Crystal & Space group & Case & Method & Computed bandgap [eV] & expt. \\
\hline
RbTlGe$_{2}$Te$_{3}$ & C2, #5 & - & HSE06 & 1.6 & - \\
Cr7N & P-1 & no spin & r²SCAN & 0.0 & - \\
Na3BP2O8 & C2/c & - & an optimally tuned hybrid & 9.6 & - \\
Sn2GeAs4 & I-4 & - & r²SCAN+rVV10 & 0.2 & - \\
BeMnS$_{2}$ & R3m, #160 & - & r²SCAN & 2.0 & - \\
LiNiO$_{2}$ & I4$_{1}$/a, #88 & - & HSE06 & 2.7 & LiNiO2 (R-3m): band gap = 0.4 eV (powder) \\
CuFe2GeC2O4F12 & C2/m & - & HSE06 & 4.4 & - \\
Sr$_{2}$CoTeSe$_{5}$ & I$\bar{4}$m2, #119 & - & r²SCAN & 0.0 & - \\
SiO$_{2}$ & I$\bar{4}$2d, #122 & - & PBE0 & 8.3 & SiO2 (phase not stated): band gap = 9.0 eV (300 K) \\
CdAl2SnAs4 & I-42m & - & HSE06 & 1.4 & - \\
CmSI & R-3m & - & HSE06 & 3.4 & - \\
Mg$_{2}$Sc$_{2}$Se$_{5}$ & C222, #21 & - & r²SCAN+rVV10 & 1.1 & - \\